{"formula": "(201) TcRu3 surface", "sg": "Pmmn, no. 59", "xc": "r2SCAN", "vacuum work function [eV]": 4.65}
{"formula": "SrCoPdP2", "sg": "C2/m, no. 12", "xc": "r2SCAN", "crystal density [g/cm³]": 6.22, "cohesive energy (E_coh) [eV/atom]": 4.20, "DOS at EF [per eV per atom]": 0.322}
{"formula": "(120) VMn2C surface", "sg": "Pnma, no. 62", "xc": "r2SCAN", "γ_surf [J/m^2]": 2.45}
{"formula": "AcAs", "sg": "Pm-3m", "xc": "r2SCAN+rVV10", "magnetic moment [μB/atom]": 0.00}
{"formula": "MgMo2O7", "sg": "P21/c", "xc": "r2SCAN+rVV10", "volume per atom [A^3/atom]": 14.9, "lab value": "volume 15.68 Å³/atom (diffraction)"}
{"formula": "(0001) Fr3(TeO3)I surface", "sg": "P3, no. 143", "xc": "r2SCAN", "γ_surf [J/m^2]": 0.15}
{"formula": "NaFeMoO5", "sg": "C2/c, no. 15", "xc": "HSE06", "mean AM spin splitting at the HSE06 level [eV]": 0.049}
{"formula": "ArSe2", "sg": "R-3, no. 148", "xc": "r2SCAN+rVV10", "E_f [eV/atom]": 0.07}
{"formula": "AgZn2(PO4)2", "sg": "I4cm, no. 108", "xc": "r2SCAN", "E_f [eV/atom]": -1.85}
{"formula": "Na2La2Sb2O", "sg": "I4/mmm, no. 139", "xc": "r2SCAN", "crystal density [g/cm³]": 4.63, "energy relative to competing phases [meV/atom]": 184, "cohesive energy (E_coh) [eV/atom]": 4.06, "DOS at EF [per eV per atom]": 0.17}
{"formula": "Rb2GeF6", "sg": "P4/mmm", "xc": "r2SCAN", "volume per atom [A^3/atom]": 16.6, "lab value": "Rb2GeF6 (P63mc): volume 16.35 Å³/atom (diffraction)"}
{"formula": "SrAu4S3", "sg": "C2/m, no. 12", "xc": "r2SCAN", "calculated bandgap energy [eV]": 1.32}
{"formula": "Cu4FeAl3O8", "sg": "P-3m1, no. 164", "xc": "r2SCAN+U", "elastic shear modulus [GPa]": 72, "Young's modulus (Y) [GPa]": 191}
{"formula": "Bi2IrO7", "sg": "Pc", "xc": "r2SCAN+rVV10", "volume per atom [A^3/atom]": 12.5}
{"formula": "MnFeHfN3", "sg": "I4/mmm, no. 139", "xc": "r2SCAN", "largest atomic magnetic moment [μB]": 3.15, "saturation magnetization [T]": 0.60, "spin polarization ratio at the Fermi energy (absolute value) [%]": 31, "energy of the lowest non-ferromagnetic order relative to the ferromagnetic state [meV per magnetic atom]": -10}
{"formula": "CrSiO4(TeO3)", "sg": "R3, no. 146", "xc": "r2SCAN+rVV10", "volume per atom [A^3/atom]": 15.9}
{"formula": "Cr2TeO6", "sg": "P-31m, no. 162", "xc": "r2SCAN+rVV10", "volume per atom [A^3/atom]": 9.9, "lab value": "Cr2TeO6 (P42/mnm): volume 10.35 Å³/atom (diffraction)"}
{"formula": "Tb6CrSbTe", "sg": "P-6, no. 174", "xc": "r2SCAN", "remark": "4f moments left out", "magnetic moment [μB/atom]": 0.12}
{"formula": "KNb2Fe4P4", "sg": "I4/mmm, no. 139", "case": "double counting: fixed, bands: r2scan, kelvin: 600", "xc": "r2SCAN+DMFT at 600 K with a fixed double counting", "magnetic-ion contribution to the states at the poorer edge of the DMFT gap (0 if there is no gap or a wide band sets it) [%]": 0.00}
{"formula": "MnAlSi", "sg": "P4/mmm, no. 123", "xc": "r2SCAN", "crystal density [g/cm³]": 5.12, "energy relative to competing phases [meV/atom]": 99, "cohesive energy (E_coh) [eV/atom]": 4.05}
{"formula": "MgWN2", "sg": "P21/m, no. 11", "xc": "r2SCAN", "E_f [eV/atom]": -0.83}
{"formula": "ZnCoFe2V2O10", "sg": "Pmn21, no. 31", "xc": "r2SCAN", "calculated bandgap energy [eV]": 0.60}
{"formula": "TlBaF5", "sg": "Pmn21, no. 31", "xc": "r2SCAN+rVV10", "volume per atom [A^3/atom]": 14.6}
{"formula": "Ni2InAlO5", "sg": "P-1", "xc": "r2SCAN+U", "magnetic moment [μB/atom]": 0.00}